Computed values

Calculations on MgZnO2 (space group R-3m) with PET-MAD-S 1.6 (machine-learned potential) yield a cell volume per atom of 10 Å3/atom.

Calculations on ordered Ta0.5Nb0.5Ru3 (space group P4/mmm) (biaxial ε_∥ = -0.8%, (001) plane) with LDA yield an a of 3.791 Å, a unit-cell edge length c of 7.714 Å, a ρ of 13.18 g/cm3, an average nearest-neighbor distance of 2.681 Å, a minimum first-shell distance around Nb of 2.681 Å and a largest Nb–ligand distance in the first coordination shell of 2.704 Å.

Calculations on ordered Hf0.5Zr0.5Si2 (space group F222) with PBE yield a formation energy of -0.5 eV per atom.

Calculations on NiSi2 (space group Fm-3m) (+2% uniaxial strain along [111]) with SCAN yield a D(E) averaged from about 0.2 eV below to about 0.2 eV above E_F of 0.277 states/eV per atom, a mean carrier speed at the Fermi energy of 6.455 10⁵ m/s, a strain energy E_s of 2.209 meV atom⁻¹ and a uniaxial normal stress (compression negative) of 3.051 GPa.

With PET-OMat-S (machine-learned potential), we obtain for Cu2GePAs (space group P4mm) a formation energy of 0.2 eV per atom.

Calculations on L10 FePt (space group P4/mmm) with PBEsol yield a D(E) averaged from about 0.2 eV below to about 0.2 eV above E_F of 0.646 states/eV per atom, a mean carrier speed at the Fermi energy of 5.147 10⁵ m/s, a spin polarisation near the Fermi level of -34.87 %, a Hill-averaged shear modulus G_H of 110.3 GPa, a modulus of elasticity (Hill average) of 286.0 GPa and a C11 of 445.6 GPa.

With LAK, we obtain for ordered Sn0.25Si0.75C (space group P3m1) a cell volume per atom of 12 Å3/atom.

Calculations on calcite-type titanium borate with PET-OMat-S (machine-learned potential) yield a cell volume per atom of 10 Å3/atom. In experiments on it, the volume is 9.42 Å³/atom (diffraction).